First-principles data

Within r2SCAN, a (1 5 0) slab of barium nickel arsenide (Ba2NiAs2) (space group Cmcm) (nonmagnetic calculation) (remark: perhaps lowered by a distortion) is found to have a surface energy σ of 0.44 J/m^2.
Li10MnVO7 (space group P3m1) was studied in r2SCAN+U, where its energy lowering from the most stable collinear to a spiral spin structure equals 4.1 meV per magnetic atom, its twist rate of the spin spiral equals 755 ° per nm, its pitch length of the magnetic spiral equals 5 Å and its deviation from collinearity of the nearest mutually rotated spins in the spin spiral equals 60 deg.
Within r2SCAN, Nd4Al2O9 (space group P21/c) is found to have a shear modulus G of 62 GPa and a Young's modulus E of 160 GPa.
Within r2SCAN+rVV10, molybdenum(V) oxide (space group C2/c) is found to have a D_calc of 5.65 g/cm³, a cohesive energy Ec of 5.86 eV atom⁻¹ and a total DOS at the Fermi energy of 0.336 per eV per atom.
trititanium pentoxide (space group P-1) was studied in r2SCAN+U, where its computed Eg equals 0.65 eV. In experiments on Ti3O5 (C2/m), the band gap is 0.3 eV (single crystal, 295 K, onset of optical conductivity from polarized reflectivity).
Within AFQMC on cohesion (against r2SCAN), MoB2O6 (space group Cm) is found to have an AFQMC correction to the cohesive energy of -0.09 eV atom⁻¹.
Within r2SCAN, NiB4N4 (space group Pmm2) (remark: the magnetic order is undecided) is found to have a magnetic moment of 0.05 μB per atom.
scandium iron telluride (Sc6FeTe2) (space group P-62m) was studied in r2SCAN, where its D_calc equals 4.86 g/cm³, its formation energy ΔEcp relative to the most competing phases equals -5 meV atom⁻¹, its cohesive energy Ec equals 4.36 eV atom⁻¹ and its total DOS at the Fermi energy equals 0.84 per eV per atom.
NaVO(AsO4) (space group P21/c) was studied in r2SCAN+U, where its incompressibility equals 88 GPa.
Within r2SCAN+rVV10, SiP2N4S (space group P-1) is found to have a volume per atom of 13.8 A^3/atom.
ZnNiSb2O5 (space group P-1) was studied in r2SCAN+U+rVV10, where its FM stabilisation energy against the most favourable competing order equals -3 meV per magnetic atom.
Within r2SCAN, CaSmCoRuSi2 (space group P4/nmm) is found to have a D_calc of 5.88 g/cm³, a formation energy ΔEcp relative to the most competing phases of 49 meV atom⁻¹ and a total DOS at the Fermi energy of 0.60 per eV per atom.